Simulation summary

## MnFeCo20Pd2 (space group Amm2, #38)
DFT (PBEsol) results
remark: doubtful: the cells may be in different spin or electronic states, so their differences needn't come from the stated change
magnetic moment per atom: 1.53 μ_B/atom

## PbAg2SnS4 (space group Imma, #74)
PET-MAD-S 1.6 (machine-learned potential) results
G_VRH: 13.62 GPa
Young's modulus E in the Hill approximation: 37.38 GPa
total energy with respect to the I222 (form 1) phase: 65.69 meV atom⁻¹
Poisson's ratio from the Hill-averaged bulk and shear moduli: 0.372
longitudinal wave velocity of the polycrystalline aggregate: 3.218 km s⁻¹
S-wave velocity of the polycrystalline material: 1.452 km s⁻¹

## layered perovskite Sr2MoO4 (space group I4/mmm)
HSE06 hybrid DFT results
computed E_gap: 0.00 eV
experimental value: band gap = 0 eV (a metal, no gap)

## LiCd2GaS4 (space group I-42m)
MACE-MPA-0+D3(BJ) (machine-learned potential) results
bulk modulus B0: 51 GPa

## CoPd3Pt3 (space group R3m), spins alternating (0001) planes
DFT (PBEsol) results
atomic volume: 14.3 Å^3/atom

## K2NaUI6 (space group Fm-3m, #225)
DFT (PBEsol) results
formation energy: -1.21 eV per atom

## CdHgZn2Te4 (space group Aem2, #39), Cm ordering, 62% unlike pairs
DFT (PBEsol) results
electron effective mass: 0.04 mₑ

## Hf2Sn3S4Se6 (space group P3m1, #156), (0001) biaxial strain, ε = +0.75%
B3LYP results
computed E_gap: 1.64 eV